First-principles data

compound & space group & case & functional & remark & result & measured \\
\hline
hexagonal InGaO$_3$ & - & -1% biaxial strain in the (0001) plane & DFT (PBE) & doubtful & m$_h$* (harmonic average over directions) 1.672 mₑ & - \\
Zr$_3$Ta$_2$Si$_3$ & P6$_3$/mcm & - & DFT (PBE) & - & average volume per atom 18 Å³/atom & - \\
LaVO$_3$ & Pm-3m & - & DFT (PBEsol) & not the ground state & average volume per atom 11 Å³/atom & volume 11.96 Å³/atom (diffraction) \\
LaLuAl$_2$O$_6$ & Imm2 & - & revTPSS & - & average electron effective mass 0.76 mₑ & - \\